Simulation summary

r2SCAN meta-GGA gives GePb4Se5 (#79) a hole conductivity effective mass (directional harmonic mean) of 0.233 m_e. GGA-PBEsol gives zinc(II) oxide (#156) (-1.2% axial strain in the [11-20] direction) a hole conductivity effective mass (directional harmonic mean) of 0.391 m_e, a median optical transition energy of 5.741 eV, a ΔE vs. the undeformed cell of 0.664 meV per atom and a uniaxial stress (+ tensile, − compressive) of -1.388 GPa. When unstrained ZnO (wurtzite, P63mc) is measured, the hole mass is 0.59 m_e. GGA-PBEsol predicts that Mg2C (Fm-3m) (-1.5% biaxial strain in the (001) plane) has a hole conductivity effective mass (directional harmonic mean) of 0.675 m_e, a ΔE vs. the undeformed cell of 5.611 meV per atom and a mean in-plane normal stress in the tension-positive convention of -4.605 GPa. r2SCAN meta-GGA predicts that BaFGaO4Pb2 (#140) has a hole conductivity effective mass (directional harmonic mean) of 0.739 m_e. GGA-PBEsol predicts that Al4SSe4Te (#25) (ε_biax = -3% in the (100) plane) has a hole conductivity effective mass (directional harmonic mean) of 0.496 m_e, a ΔE vs. the undeformed cell of 9.987 meV per atom and a mean in-plane normal stress in the tension-positive convention of -1.969 GPa. DFT-LDA gives a 2D form of hafnia a hole conductivity effective mass (directional harmonic mean) of 1.553 m_e and a mean in-plane stiffness (2D Young's modulus) of 171.9 N/m. GGA-PBEsol gives CrCsO6S (#149) (remark: doubtful: the gap is so narrow that the bands may be inverted) a hole conductivity effective mass (directional harmonic mean) of 1.605 m_e. BEEF-vdW predicts that CrGaMgO4 (#74) (remark: not the ground state) has a hole conductivity effective mass (directional harmonic mean) of 2.497 m_e and a largest local magnetic moment (spin contribution) of 2.809 μB. r2SCAN meta-GGA gives S2SeTeZn4 (#6) a hole conductivity effective mass (directional harmonic mean) of 0.331 m_e. LAK gives Br5Cs2HfI (#107) (ε_biax = -2% in the (110) plane) a hole conductivity effective mass (directional harmonic mean) of 0.980 m_e. GLLB-SC gives CaPb2Te3 (#71) (with the lattice vectors of CaSn2Te3) a hole conductivity effective mass (directional harmonic mean) of 0.183 m_e. r²SCAN+D3(BJ) gives HfZrPdS6 (P1) (+2% biaxial strain in the (010) plane, other dimensions held) a hole conductivity effective mass (directional harmonic mean) of 0.710 m_e, a ΔE vs. the undeformed cell of 9.684 meV per atom and a mean in-plane normal stress in the tension-positive convention of 3.724 GPa. PBEsol+D3(BJ) predicts that zinc gallium selenide (#227) has a hole conductivity effective mass (directional harmonic mean) of 0.560 m_e. HISS predicts that C5FeO5 (#15) (ε_biax = +2% in the (001) plane) (remark: doubtful) has a hole conductivity effective mass (directional harmonic mean) of 7.271 m_e. r2SCAN meta-GGA gives AgSSeY (#4) (under 2 GPa pressure) a hole conductivity effective mass (directional harmonic mean) of 0.540 m_e. GGA-PBEsol gives Ag3S4TlZr (#215) (ε_biax = +0.5% in the (001) plane) a hole conductivity effective mass (directional harmonic mean) of 0.751 m_e, a ΔE vs. the undeformed cell of 0.265 meV per atom and a mean in-plane normal stress in the tension-positive convention of 0.359 GPa. DFT-LDA gives Br2I2OW (#2) (P-1 configuration, 71% heteroatomic pairs) (remark: doubtful: the gap is so narrow that the bands may be inverted) a hole conductivity effective mass (directional harmonic mean) of 0.673 m_e. r²SCAN+D3(BJ) gives C8H6Cl2N2 (#29) a hole conductivity effective mass (directional harmonic mean) of 1.676 m_e. DFT-LDA gives I2OS (#11) (remark: doubtful) a hole conductivity effective mass (directional harmonic mean) of 1.346 m_e, a G_VRH of 15.83 GPa, a modulus of elasticity (Hill average) of 39.60 GPa and a Hill-averaged Poisson ratio of 0.251. r2SCAN meta-GGA predicts that Cd3Hg2Te5 (#160) (remark: doubtful: the gap is so narrow that the bands may be inverted) has a hole conductivity effective mass (directional harmonic mean) of 0.077 m_e. GGA-PBEsol predicts that chalcopyrite CuGaS2 (I-42d) (+0.75% uniaxial strain along [100]) has a hole conductivity effective mass (directional harmonic mean) of 0.343 m_e, a ΔE vs. the undeformed cell of 0.189 meV per atom and a uniaxial stress (+ tensile, − compressive) of 0.488 GPa. In the lab, unstrained CuGaS2 (I-42d) shows a hole mass of 0.69 m_e (single crystal, Hall-effect analysis). GLLB-SC gives AgB2LiS4 (#82) (sheared by +2.25% between the [110] and [001] axes) (remark: doubtful) a hole conductivity effective mass (directional harmonic mean) of 1.169 m_e. r2SCAN meta-GGA predicts that AsPS6Sn (#146) has a hole conductivity effective mass (directional harmonic mean) of 0.472 m_e. r2SCAN meta-GGA gives CdI6K2Sn (#146) (ε_biax = -1% in the (0001) plane) a hole conductivity effective mass (directional harmonic mean) of 0.735 m_e, a ΔE vs. the undeformed cell of 0.797 meV per atom and a mean in-plane normal stress in the tension-positive convention of -0.275 GPa.